Calculated properties

Crystal; Symmetry; System; Theory; Remark; Result; experiment
MgCd intermetallic; #51; -; DFT (PBEsol); -; "DOS within ~0.2 eV of E_F 0.290 states/eV per atom; average band velocity magnitude at E_F 9.668 10⁵ m/s; arithmetic mean of the Voigt and Reuss shear moduli 22.08 GPa; E_VRH 57.92 GPa; ν_VRH 0.311; speed of sound (longitudinal, polycrystalline) 3.814 km/s"; -
K2BaMnV2O8; P-3m1; -1% biaxial strain in the (11-20) plane; DFT (PBEsol); doubtful; direction-averaged hole mass m_h (harmonic mean) 7.078 m₀; -
2H-niobium diselenide; -; +2% uniaxial strain along [11-20]; rVV10; -; cell volume per atom 23.2 Å^3/atom; unstrained NbSe2 (P63/mmc): volume = 21.44 Å³/atom (diffraction)
ZrS2; -; sheet; CHGNet 0.3.0 (machine-learned potential); -; wavenumber of the lowest-lying optical phonon at the Brillouin zone centre (negative if imaginary) 137.2 1/cm; -
Mg2ZrPbO6; R3; +2% biaxial strain in the (0001) plane; RS-DDH; -; computed E_g 4.13 eV; -
Co8P8Te5Se3; #1; -1% biaxial strain in the (001) plane; DFT (PBEsol); -; effective mass of electrons 1.50 m₀; -
LaZnAlGaGe; #99; -; r2SCAN meta-GGA; -; DOS within ~0.4 eV of E_F 0.414 states/eV per atom; -
In2SnSe (indium tin selenide); #31; -; r2SCAN meta-GGA; -; cell volume per atom 33.2 Å^3/atom; -